{"compound": "ScLaLuAlO6", "space_group": "R3", "method": "SevenNet-l3i5 (machine-learned potential)", "c44 [GPa]": 74.10, "polycrystalline Poisson's ratio ν (Hill average)": 0.278, "longitudinal wave speed cL in a polycrystal [km/s]": 6.172, "isotropic aggregate VS [km/s]": 3.423, "ΘD (elastic) [K]": 494.5}
{"compound": "MoIrO6", "space_group": "P4/mmm", "system": "at 20 GPa", "method": "PBE", "electronic DOS g(EF) [states/eV per atom]": 0.308}
{"compound": "Cs2BaSnI6", "space_group": "P4/m", "system": "-0.5% biaxial strain in the (001) plane", "method": "PBEsol", "energy difference ΔE with respect to the unstrained lattice [meV/atom]": 0.261, "mean in-plane stress σ∥ (positive = tensile) [GPa]": -0.160}
{"compound": "CdZnO2", "space_group": "P-4m2", "method": "LDA", "computed band gap [eV]": 0.00}
{"compound": "Hf4CN3", "space_group": "R-3m", "method": "PET-MAD-S 1.6 (machine-learned potential)", "E_form [eV atom⁻¹]": -1.75}
{"compound": "HfSnO4", "space_group": "Pmmm", "method": "LAK", "electron band mass [m_e]": 0.34}
{"compound": "LaHfNO2", "space_group": "Pmma", "system": "at 3 GPa", "method": "PBE", "computed band gap [eV]": 1.23, "expt.": "LaHfNO2 (Pnma) at ambient pressure: band gap 3.35 eV"}
{"compound": "AgCd2InSe4", "space_group": "Cm", "method": "MACE-MPA-0 (machine-learned potential)", "B0 [GPa]": 39}
{"compound": "NiPd2In", "space_group": "F-43m", "system": "at 6 GPa", "method": "PBEsol", "mean atomic volume [Å³ per atom]": 14.3}
{"compound": "InS", "space_group": "Fm-3m", "method": "PBE", "density ρ [g cm⁻³]": 5.299, "mean distance to the closest neighbouring atom [Å]": 2.844, "a [Å]": 5.689, "⟨dNN⟩ (S site, 6-fold coordination) [Å]": 2.844, "expt.": "InS (Pnnm): density 5.18 g/cm³"}
{"compound": "CsLiSnN2", "space_group": "P-4m2", "method": "r²SCAN+rVV10", "computed minimum direct band gap [eV]": 1.103}
{"compound": "TiWN2", "space_group": "R-3m", "system": "at 1.5 GPa", "method": "PBE", "mean atomic volume [Å³ per atom]": 9.8}
{"compound": "Zr2PbO3", "space_group": "P-6m2", "method": "PBEsol", "mean atomic volume [Å³ per atom]": 14.3}
{"compound": "WMoO6", "space_group": "Pc", "method": "PBEsol", "computed band gap [eV]": 1.67}
{"compound": "Pt4B3", "space_group": "C2/c", "method": "PET-OMat-S (machine-learned potential)", "B0 [GPa]": 203}
{"compound": "NiPS3", "space_group": "C2/m", "method": "PBE+D3(BJ)", "a [Å]": 5.748, "unit-cell parameter b [Å]": 9.960, "unit-cell parameter c [Å]": 6.446, "density ρ [g cm⁻³]": 3.499, "mean distance to the closest neighbouring atom [Å]": 2.112, "β angle of the conventional unit cell [degrees]": 107.1, "expt.": "a = 5.812 Å (on the paper's own axes)"}
{"compound": "InGa3Te4", "space_group": "P3m1", "method": "HSE06@PBE", "computed band gap [eV]": 0.69}
{"compound": "Ho2YCo2Si3", "space_group": "Cmcm", "method": "PBE", "a [Å]": 4.079, "unit-cell parameter b [Å]": 10.40, "unit-cell parameter c [Å]": 13.56}
{"compound": "AlBNSb", "space_group": "Cm", "method": "r²SCAN+rVV10", "density ρ [g cm⁻³]": 4.601, "mean distance to the closest neighbouring atom [Å]": 1.863, "a [Å]": 16.68, "unit-cell parameter b [Å]": 3.117, "unit-cell parameter c [Å]": 4.837, "β angle of the conventional unit cell [degrees]": 94.90}
{"compound": "FeCdIn8", "space_group": "C222", "method": "PBEsol", "magnetic moment per atom [μB per atom]": 0.17}
{"compound": "Mo3VS8", "space_group": "Pmm2", "system": "+1% biaxial strain in the (010) plane, other dimensions held", "method": "PBE+D3(BJ)", "mean distance to the closest neighbouring atom [Å]": 2.382, "shortest V–neighbor distance in the first coordination shell [Å]": 2.346, "maximum distance from V to its first-shell neighbors [Å]": 2.361}
{"compound": "TaGaP", "space_group": "P-62m", "method": "PBEsol", "a [Å]": 6.915, "unit-cell parameter c [Å]": 3.345, "density ρ [g cm⁻³]": 10.13, "mean distance to the closest neighbouring atom [Å]": 2.586, "shortest P–neighbor distance in the first coordination shell [Å]": 2.525, "maximum distance from P to its first-shell neighbors [Å]": 2.711}
{"compound": "Y2Sc2InN5", "space_group": "I4/mmm", "system": "-1.6% biaxial strain in the (001) plane", "method": "PET-OMAD-S (machine-learned potential)", "energy difference ΔE with respect to the unstrained lattice [meV/atom]": 7.553, "mean in-plane stress σ∥ (positive = tensile) [GPa]": -6.218}
{"compound": "CoNiCu", "space_group": "P3m1", "system": "+1.5% biaxial strain in the (10-10) plane", "method": "LDA", "DOS within ~0.2 eV of EF [states/eV per atom]": 1.062, "average electron speed at the Fermi level [10⁵ m/s]": 2.959, "spin polarization near the Fermi level [%]": -64.07, "maximum local spin moment [μ_B]": 1.461, "energy difference ΔE with respect to the unstrained lattice [meV/atom]": 5.539, "mean in-plane stress σ∥ (positive = tensile) [GPa]": 5.580}
{"compound": "GeSn4C", "space_group": "Cm", "method": "PET-MAD-S 1.6 (machine-learned potential)", "GH [GPa]": 27.88, "isotropic Young's modulus in the Voigt–Reuss–Hill (VRH) scheme [GPa]": 72.24}
{"compound": "AlBNP", "space_group": "P-6m2", "system": "+2% uniaxial strain along [11-20], other dimensions held", "method": "LDA", "remark": "doubtful: the gap is so narrow that the bands may be crossed or inverted", "computed band gap [eV]": 0.09}
{"compound": "Rb2Sn2O3", "space_group": "R-3m", "system": "+1% biaxial strain in the (0001) plane", "method": "PBE", "remark": "doubtful: the differences between the cells may be largely numerical noise or rounding", "mh* (harmonic average over directions) [m_e]": 0.258}
{"compound": "RbCuTiN2", "space_group": "P-4m2", "system": "+1.5% uniaxial strain along [001]", "method": "HSEsol", "computed minimum direct band gap [eV]": 2.292}
{"compound": "PbSi2C3", "space_group": "Imm2", "method": "PBE0@PBE", "computed band gap [eV]": 2.18}
{"compound": "AlB7N8", "space_group": "Imm2", "method": "PET-MAD-S 1.6+D3(BJ) (machine-learned potential)", "E_form [eV atom⁻¹]": -1.15}
{"compound": "HfZrSnSe6", "space_group": "P3m1", "method": "optB88-vdW", "remark": "doubtful: the gap is so narrow that the bands may be inverted", "electron band mass [m_e]": 0.40}
{"compound": "InAlN2", "space_group": "P3m1", "system": "+0.5% uniaxial strain along [0001]", "method": "PBE", "mean atomic volume [Å³ per atom]": 13.3}